First-principles data

We ran r2SCAN meta-GGA on the (0001) face of trigonal tungsten zinc carbide (W10ZnC10) in P3m1 and found that its γ_surf is 1.09 J/m2.
When Ba2Pd2H in Amm2 is calculated with DFT (PBEsol), the ΔEf is -0.48 eV atom⁻¹.
We ran r2SCAN meta-GGA on ThSb in Fm-3m and found that its mass per unit volume is 9.07 g cm⁻³, its formation energy with respect to competing phases is -66 meV per atom, its atomization energy per atom is 5.34 eV atom⁻¹ and its D(EF) is 0.74 per eV per atom.
When the full-Heusler BiPd2Y(111) surface is calculated with r2SCAN meta-GGA, the γ_surf is 0.97 J/m2.
When trigonal Zr2N2ClF in P-3m1 is calculated with HSE06+D3, the ΔEf is -2.38 eV atom⁻¹.
We ran VASP (PBE) on (111)-oriented silicon strained by −3% and fully capped with CN and CF3 groups in a 2:1 ratio and found that its energy of grafting is 0.488 eV per site, its E_vac − E_VBM is 7.99 eV and its E_vac − E_CBM is 7.78 eV.
When rhombohedral Sr3O5H4 in R-3m is calculated with vdW-DF-cx, the net magnetization is 0.00 μ_B/atom.
We ran r2SCAN meta-GGA on the (110) surface of BaTh3Au2 in P4/mmm and found that its work function is 3.10 eV.
When monoclinic nickel palladium oxide (NiPdO4) in P2/c is calculated with HSE06 hybrid DFT, the computed VBM–CBM gap is 2.51 eV.
We ran rev-vdW-DF2 on orthorhombic germanium monosulfide in Pca21 and found that its ΔEf is -0.30 eV atom⁻¹. In the lab, GeS (Pnma) shows a formation enthalpy of -69 kJ/mol (298 K).
We ran r²SCAN+rVV10 on monoclinic silver protactinium telluride (AgPaTe3) in Cm and found that its mass per unit volume is 7.78 g cm⁻³, its atomization energy per atom is 4.07 eV atom⁻¹ and its D(EF) is 0.443 per eV per atom.
When the tetragonal calcium disilicide(112) surface is calculated with r2SCAN meta-GGA, the work function is 3.96 eV.
When orthorhombic cesium scandium arsenide (Cs3ScAs2) in Ibam is calculated with HSE06 hybrid DFT, the computed VBM–CBM gap is 1.27 eV.
We ran r²SCAN+rVV10 on tetragonal cesium platinum gallium telluride (CsPt5GaTe2) in P4/mmm and found that its ΔEf is -0.49 eV atom⁻¹.
When the 2H-lead iodide(0001) surface in P-3m1 is calculated with r²SCAN+rVV10, the γ_surf is 0.09 J/m2.
When Cu: the Cu(111) surface with 2 C and 3 O added, structure 43ef10 is calculated with our DFT code (PBEsol), the energy difference ΔE with respect to the starting configuration is -0.25 eV.
We ran r2SCAN meta-GGA on Si: the Si(001) surface with 1 F, 1 Si and 1 H added, structure 306ae6 and found that its energy difference ΔE with respect to the starting configuration is -1.76 eV.
When trigonal nickel beryllium germanide (Ni2BeGe2) in P-3m1 is calculated with r2SCAN meta-GGA, the mass per unit volume is 7.26 g cm⁻³, the formation energy with respect to competing phases is 86 meV per atom, the atomization energy per atom is 4.38 eV atom⁻¹ and the D(EF) is 0.22 per eV per atom.
When tetragonal cerium iron germanide (CeFeGe3) in I4mm is calculated with r2SCAN meta-GGA, the net magnetization is 0.02 μ_B/atom.
When trigonal Ga-Al compound Ga2Al3 in P-3m1 is calculated with r2SCAN meta-GGA, the mass per unit volume is 4.41 g cm⁻³, the formation energy with respect to competing phases is 74 meV per atom, the atomization energy per atom is 3.22 eV atom⁻¹ and the D(EF) is 0.38 per eV per atom.
When the H3SiNMe2 precursor at a process temperature of 100 °C is calculated with B3LYP-D3(BJ), the ΔE_rxn on oxide is -0.63 eV.
When tetragonal Zn2SiSb2I2 in P-4m2 is calculated with r²SCAN+D4, the V/N is 31.5 Å3/atom.
We ran r²SCAN+rVV10 on orthorhombic lanthanum tantalum oxynitride in Fmmm and found that its net magnetization is 0.00 μ_B/atom.
We ran DFT (PBE) on rock-salt indium monoselenide and found that its ΔEf is -0.43 eV atom⁻¹. Measurements on InSe (R3m) find a formation enthalpy of -118 kJ/mol (at 298 K).